Simulation summary

We ran r2SCAN on LaZnGa3 [I4mm] and found that its bulk modulus B0 is 76 GPa.
When HfIrSi [Pnma] is calculated with isotropic Eliashberg theory in r2SCAN, the isotropic Eliashberg Tc (r2SCAN) is 6.7 K. Experiment gives it a superconducting temperature of 3.5 K (C37 (Co2Si type)).
We ran HSE06 on Ba₃Sr₄O₇ [#71] and found that its total (electronic + ionic) dielectric constant is 37.6.
When the (0001) surface of Y3Zr2N4 [P-3m1] is calculated with PBEsol, the surface energy per unit area is 1.05 J/m2.
When melilite-type Ba₂CuGe₂O₇ is calculated with r2SCAN+U, the modulus of elasticity in shear is 35 GPa and the Young modulus is 93 GPa.
When cubic SrFeO₃ is calculated with r2SCAN (remark: the magnetic order is undecided), the site magnetic moment (max.) is 3.20 μB, the saturation magnetization is 0.82 T, the magnitude of the spin polarization at the Fermi level is 13 % and the FM stabilisation energy against the most favourable competing order is 6 meV per magnetic atom. In the lab, it shows an ordered moment of 2.7 μB (cubic perovskite, for Fe, spiral order, near-stoichiometric oxygen) and a saturation moment per atom of 0.7 μB (in a saturating field, 4 K, pulsed-field magnetization along [111]).
We ran r2SCAN on the (100) surface plane of PdSbAs [#198] and found that its surface energy per unit area is 0.71 J/m2.
We ran r2SCAN on Zr₆Ge₂O [#128] and found that its E_f is -0.95 eV per atom.
When the (121) surface of Er3Cu4Ge4 [Immm] is calculated with r2SCAN, the work function is 4.06 eV.
When Pr2Au3Sb [Pmm2] is calculated with r2SCAN, the width of the hyperbolic energy window is 0.00 eV, the CIELAB chroma C*ab is 5, the lightness index L* is 73.6, the redness (a*) is -2, the colour coordinate b* is 5 and the minimum plasma energy over polarizations is 2.32 eV.
We ran perturbation theory (r2SCAN) on orthorhombic MgGeN₂ and found that its optical dielectric constant (AMSET input) is 4.6.
When LiGaCl₄ [#14] is calculated with HSE06, the calculated direct gap Eg^dir is 6.06 eV.